Simulation summary

Within LDA, type-I clathrate Au3Ba4Ge20 is found to have a longitudinal speed of sound of 3.91 km/s, a transverse speed of sound of 1.99 km/s and a Debye temperature of 234 K. Measurements on Au3Ba4Ge20 (Pm-3n) find a Debye temperature of 235 K (type-I clathrate, diffraction, single-crystal XRD ADPs). Within B3LYP, anti-ReO3 cuprous nitride is found to have a lattice constant a of 3.870 Å. In experiments on it, a = 3.807 Å (ReO3 type). GaV4S8 [F-43m] was studied in PBE, where its bulk modulus equals 74 GPa. As measured, it has a bulk modulus of 116.3 GPa (single crystal, 295 K, single-crystal synchrotron X-ray diffraction in a diamond anvil cell). Within revPBE+D3, shandite-type Sn2Co3S2 is found to have a lattice constant a of 5.280 Å and a lattice constant c of 12.927 Å. As measured, it has a = 5.357, c = 13.127 Å (diffraction). Within r2SCAN+rVV10, corrected for spin-orbit coupling, pyromorphite (lead chloride phosphate) is found to have a formation energy of -2.0 eV/atom. Within SCAN, tetragonal thallium indium telluride is found to have a longitudinal speed of sound of 2.45 km/s, a transverse speed of sound of 1.38 km/s and a Debye temperature of 141 K. As measured, it has a Debye temperature of 148 K (TlSe type). rutile ferrous fluoride [P42/mnm, tetragonal] was studied in PBE, where its formation energy equals -1.9 eV/atom. Experiment gives it a formation enthalpy of -2.443 eV/atom (tetragonal, 298 K). Within HSEsol, tetragonal barium dioxide [I4/mmm, tetragonal] is found to have a calculated least direct gap of 3.53 eV. Within LDA, ScGdS3 [Pnma, orthorhombic] (remark: in its own antiferromagnetic order) is found to have a magnetic moment of 0.0 μB/atom. Within PBE+D3, ZnMn2O4 [I41/amd] is found to have a formation energy of -1.6 eV/atom. Experiment gives ZnMn2O4 (I41/amd) a formation enthalpy of -1337 kJ/mol (hetaerolite, 298.15 K). cubic zirconium tungstate [P213, cubic] was studied in PBE+D3 (remark: D3 may have made this false), where its lattice constant a equals 9.241 Å. Experiment gives it a = 9.155 Å (302 K, diffraction). Within DD-RSH-CAM, cobalt diphosphide (CoP2) [P21/c, monoclinic] (r²SCAN-relaxed geometry) is found to have a calculated band gap of 0.1 eV. Experimentally, it has a band gap of 0.34 eV (powder, temperature dependence of resistivity). Within LAK, cubic potassium tantalum oxide is found to have a formation energy of -3.0 eV/atom. In the lab, it shows a formation enthalpy of -1408 kJ/mol (perovskite, powder, calorimetry). Within r2SCAN0, BSb [F-43m] is found to have a calculated band gap of 1.9 eV. D022 Pd3Ta was studied in AM05, where its magnetic moment equals 0.0 μB/atom. Gd(NO3)(OH)2 [P21] was studied in LDA, where its volume equals 9 Å³/atom. When Gd(NO3)(OH)2 (P21) is measured, the volume is 10.11 Å³/atom (296 K, diffraction). lithium calcium hexafluoroaluminate (LiCaAlF6) [P-31c, trigonal] was studied in HSE06, where its volume equals 12 Å³/atom. Experiment gives it a volume of 11.57 Å³/atom (diffraction). Within r2SCAN+D4, Th3P4-type La3Te4 is found to have a formation energy of -1.9 eV/atom. Within r2SCAN+rVV10, tetraberyllium boride (Be4B) [P4/nmm, tetragonal] is found to have an elastic constant C33 of 326 GPa, an elastic constant C44 of 183 GPa and an elastic constant C66 of 117 GPa. Within BLYP, under hydrostatic pressure, ilmenite (ferrous titanate) is found to have a bulk modulus of 165 GPa. Experiment gives it a bulk modulus of 177 GPa (ilmenite, isothermal, K' fixed at 4, high-pressure X-ray diffraction). Within BLYP, alpha-copper indium selenide is found to have an elastic constant C33 of 61.2 GPa, an elastic constant C44 of 28.9 GPa and an elastic constant C66 of 29.0 GPa. titanium(IV) bromide (TiBr4) [Pa-3, cubic] was studied in PBE, where its calculated least direct gap equals 2.85 eV. Ca4LaO(BO3)3 [Cm] was studied in revPBE+D3, where its bulk modulus equals 95 GPa. rock-salt PbTe [Fm-3m] was studied in PBE (remark: of the electrons alone, at long wavelengths), where its refractive index equals 5.15 and its birefringence equals 0.000. As measured, PbTe (Fm-3m) has a refractive index of 5.7 (rock salt, 300 K).